We ran DFT-PBEsol on tetragonal rutile VO2 (-1.2% (110) biaxial strain) and found that its mean atomic volume is 9.4 Å³ per atom. In the lab, unstrained VO2 (P42/mnm) shows a volume of 9.77 Å³/atom (diffraction).
We ran HSE06@PBE on an ultrathin sheet of SnZrF6 and found that its calculated Eg (direct) is 6.520 eV.
We ran DFT-PBE on RbHgSe (Cmcm, #63) and found that its mean atomic volume is 36.2 Å³ per atom.
When 24R-SiC (R3m, #160) (-0.5% (0001) biaxial strain) is calculated with PET-MAD-S 1.6+D3(BJ) (machine-learned potential), the mean atomic volume is 10.1 Å³ per atom. In experiments on unstrained SiC (24-layer polytype, R3m), the volume is 10.37 Å³/atom (diffraction).